Computed values

AM05 run on MgBaB2O5 [C2, no. 5] finished: calculated band gap = 4.54 eV
B1WC run on BiSbSTeSe [Cm, no. 8] finished: calculated band gap = 0.70 eV
HSE06 run on CuCaO2 [P4/mmm, no. 123], +1.6% biaxial strain in the (110) plane, other dimensions held finished: calculated band gap = 0.00 eV; vs experiment: unstrained CuCaO2 (P4/mmm): band gap 1.5 eV
HSE06 run on Pt3Mo [Pmmm, no. 47] finished: calculated band gap = 0.00 eV
GLLB-SC run on GaAl2N3 [P-3m1, no. 164] finished: calculated band gap = 4.98 eV; vs experiment: GaAl2N3 (alloy, P63mc): band gap 4.87 eV (film, optical transmittance and reflectance)
HSE06 run on CsCl-type GaCo, +2% uniaxial strain along [001] finished: calculated band gap = 0.00 eV
HISS run on wurtzstannite HgCu2GeS4 finished: calculated band gap = 1.84 eV; vs experiment: band gap 1.6 eV (high-temperature orthorhombic)
mTASK run on NbTa2Na3O9 [Cmmm, no. 65] finished: calculated band gap = 3.15 eV